Computed values

SevenNet-l3i5 (machine-learned potential) gives Pb2ZrTiO6 in P4/mmm (started as P4/mmm) a volume per atom of 13.8 Å3/atom.

Experiment gives GaSe (P-6m2) a hole mass of 1.1 m_e (epsilon (AB stacking), in the basal plane, 85 K, ARPES). r²SCAN+D3(BJ) predicts that gallium selenide in P-6m2 has a directional harmonic mean hole mass ⟨1/mh*⟩⁻¹ of 0.267 m_e.

DFT (PBE) gives niobium dioxide in I4_1/amd a density of states within about 0.2 eV of the Fermi energy of 0.264 states/eV per atom.

optB86b-vdW gives NbSi4C3Ge2 in P3m1 a density of states within about 0.2 eV of the Fermi energy of 0.317 states/eV per atom.

DFT (PBE) predicts that WMoO6 in P4mm (uniaxial strain ∥ [100]: +0.8%) has a computed Eg of 0.20 eV.

DFT (PBEsol) predicts that Ti5Ge3 in P6_3/mcm (uniaxial strain ∥ [0001]: -3%) has a density of states within about 0.4 eV of the Fermi energy of 0.677 states/eV per atom, a strain energy of 12.13 meV atom⁻¹ and an applied uniaxial stress (σ > 0 for tension) of -8.609 GPa.

PBE+D3 predicts that cesium tin(IV) iodide double perovskite ((110) plane strained biaxially by +0.5%) has a computed minimum direct band gap of 0.267 eV.

DFT (PBEsol) gives Be2Zn3S4Se in R3m (uniaxial strain ∥ [11-20]: +0.8%) an effective mass of electrons of 0.22 m_e.

r²SCAN+rVV10 predicts that NbMoS4 in P-3m1 (remark: doubtful: it includes the strain energy of another functional's geometry) has an enthalpy of formation of -1.11 eV atom⁻¹.

r2SCAN meta-GGA gives PdNiSi2 in Pmn2_1 an enthalpy of formation of -0.44 eV atom⁻¹.

r²SCAN+D3(BJ) gives SrAl4 in I4/mmm (in the SrGa4 lattice) a computed Eg of 0.00 eV.

PBEsol+D3(BJ) gives Zn2PCl in P3m1 ((0001) plane strained biaxially by -0.75%) a computed Eg of 0.00 eV.

DFT (PBEsol) gives HZO in P-4m2 ((110) plane strained biaxially by -1.6%) a lowest optical phonon frequency at Γ (imaginary shown as negative) of 116.0 cm^-1 and an average high-frequency dielectric constant of 5.406.

PBE0 predicts that titanium orthosilicate in Cmmm (in the HfSiO4 lattice) has a computed minimum direct band gap of 3.220 eV.

HSE06@PBE predicts that a nanosheet of In2Ga4Se3S3 (uniaxial strain εxx = +3%, x ∥ shortest lattice vector) has a computed Eg of 2.53 eV.

rigid-ion Morse (force field) predicts that BST50 in R3m (remark: doubtful) has a volume per atom of 12.5 Å3/atom.

BLYP gives NbMoCo6 in P-6m2 (uniaxial strain ∥ [11-20]: -3.6%) a density of states within about 0.2 eV of the Fermi energy of 0.904 states/eV per atom, a spin polarization near the Fermi level of 8.64 % and a maximum spin magnetic moment on a single atom of 0.371 μ_B.

r2SCAN meta-GGA predicts that Ti2Si3C5 in R3m (uniaxial strain ∥ [1-100]: -0.8%) has a strain energy of 0.811 meV atom⁻¹ and an applied uniaxial stress (σ > 0 for tension) of -2.744 GPa.

TPSS gives TiSO5 in Pnma (at 6 GPa) a computed Eg of 2.25 eV.

DFT (PBEsol) predicts that Tl2BrCl in P4/mmm has a volume per atom of 28.4 Å3/atom.

DFT-LDA gives InAlPSb in P3m1 a density of states within about 0.2 eV of the Fermi energy of 0.095 states/eV per atom.

PBEsol+D3 predicts that a nanosheet of antimony trisulfide (+0.5% in-plane biaxial strain) has a lowest optical phonon frequency at Γ (imaginary shown as negative) of 58.23 cm^-1.

r²SCAN+rVV10 predicts that Mo3TaS8 in P-6m2 (on the lattice of Mo3VS8) (remark: doubtful) has a density of states within about 0.4 eV of the Fermi energy of 0.166 states/eV per atom.

DFT-LDA predicts that GeGa2Te4 in I-4m2 (pressure: 4 GPa) has a unit cell dimension a of 5.575 Å, a length of lattice vector c of 10.94 Å, a theoretical density of 7.055 g/cm3, a ⟨dNN⟩ of 2.741 Å and a mean bond length between the Ga site and its 6 nearest neighbours of 2.771 Å.